First-principles data

When a neutral titanium-site vacancy (V_Ti) in hexagonal TiN (P63/mmc) (36-atom supercell) is calculated with PBEsol, the mean outward shift of the defect site's first shell of neighbours is 0.078 Å and the largest shift of a host atom is 0.081 Å. We ran MACE-MPA-0 (machine-learned potential) on trigonal PdNi2 (P-3m1) and found that its volume is 12.6 Å³ per atom. When the (11-20) surface of wurtzite InN (P63mc) (9.0 Å film) is calculated with revTPSS, the electron affinity is 4.89 eV. In experiments on InN (P63mc), the electron affinity is 5.8 eV (approximate). We ran PBE+D3(BJ) on a boron-on-carbon substitution (B_C) (site 2 of 5) in rhombohedral SnC (R3m) (x_B = 20%) (remark: doubtful) and found that its net spin moment of the cell is 0.289 μB and its largest spin moment on one atom is 0.103 μB. We ran r2SCAN on rhombohedral Hf2CN (R-3m) and found that its lattice constant a is 3.234 Å and its lattice constant c is 15.87 Å. We ran vdW-DF-cx on orthorhombic Fe5CoNi2(010) surface (Cmm2) (thickness t = 3.8 Å) and found that its computed band gap is 0.00 eV. We ran HSE06@PBE on Ruddlesden-Popper Ba2PbO4(001) surface (I4/mmm) (thickness t = 13.3 Å) (remark: doubtful: the step to a band edge, which was taken from another method's bands, may not hold here) and found that its computed band gap is 2.73 eV. Experiment gives Ba2PbO4 (I4/mmm) an optical gap of 1.45 eV (from a Tauc plot, at an unstated temperature, by diffuse reflectance, on a powder). We ran PBEsol on trigonal In3P2As (P-3m1) and found that its lattice constant a is 3.899 Å and its lattice constant c is 9.618 Å. We ran PBE on D03 TaW3(110) surface (thickness t = 9.0 Å) and found that its work function is 4.69 eV. When rhombohedral Zn2SnSiO6 (R3) is calculated with PBE, the electron effective mass is 0.26 electron masses. When hexagonal WMoB4 (P-6m2) is calculated with r2SCAN, the density of states within about 0.4 eV of the Fermi level is 0.258 states/eV per atom. When L10 PtPd is calculated with PET-OMat-S (machine-learned potential), the formation energy is -0.05 eV per atom. We ran PBE on an antimony-on-germanium substitution (Sb_Ge) (site 2 of 5) in monoclinic Ge5Si5C2 (Pm) (substitution level 1/20) and found that its computed gap between filled and empty levels is 0.000 eV. When trigonal Co3PdAg5Sn3 (P3m1) is calculated with PBE, the magnetic moment is 0.35 μB per atom. When a sheet of MoSeTe (P-3m1) (1 layer) is calculated with PBE+D3(BJ), the formation energy is -0.34 eV per atom. When monoclinic Co2Cu (P2/m) is calculated with PET-OMat-S (machine-learned potential), the shear modulus (Hill average) is 71.74 GPa and the Young's modulus (Hill average) is 189.6 GPa.